Calculated properties

## BeMg2CdTe4 [P-42m]
DFT-r2SCAN results
direction-averaged optical dielectric constant: 6.056
long-wavelength index of refraction (isotropic average): 2.461
optical birefringence (extraordinary minus ordinary): -0.043

## α-LiGaO2 [R-3m]
DFT-PBEsol results
V/N: 8.8 A^3/atom
observed: LiGaO2 (Pna21): volume 10.75 Å³/atom (diffraction)

## ZrAuCuAl [F-43m]
DFT-PBEsol results
minimum optical phonon frequency ω_min at the Γ point (imaginary modes negative): 103.0 cm-1

## Cu2GeS2Te [Imm2], -1% uniaxial strain along [010]
r²SCAN-L results
calculated min. direct gap: 0.336 eV

## Be2SeTe [I-42d], +0.75% biaxial strain in the (100) plane
MACE-MPA-0+D3(BJ) (machine-learned potential) results
E(ε) − E(0): 0.802 meV/atom
average in-plane stress (tensile positive): 0.867 GPa

## Pt3Se6S2 [P1]
MACE-MPA-0 (machine-learned potential) results
bulk modulus B: 59 GPa

## KBiSe2 [R3m], at 3 GPa
DFT-r2SCAN results
calculated bandgap energy: 1.45 eV
observed: KBiSe2 (R-3m): optical gap 1.09 eV (at room temperature, by diffuse reflectance, on a powder)

## La2PdCu [Fm-3m]
r²SCAN+SOC results
enthalpy of formation: -0.44 eV/atom

## NaNS3 [R-3c]
DFT-PBEsol results
V/N: 18.2 A^3/atom

## YS2 [C2/m]
r²SCAN+D3(BJ) results
direction-averaged optical dielectric constant: 6.215
long-wavelength index of refraction (isotropic average): 2.493

## HfTiNi6 [P-6m2]
DFT-HSE06 results
remark: without LO-TO splitting
highest phonon wavenumber at q = 0 (without LO–TO splitting): 278 cm-1

## MgZrPdZn [F-43m]
PET-OMat-S (machine-learned potential) results
minimum optical phonon frequency ω_min at the Γ point (imaginary modes negative): 100.9 cm-1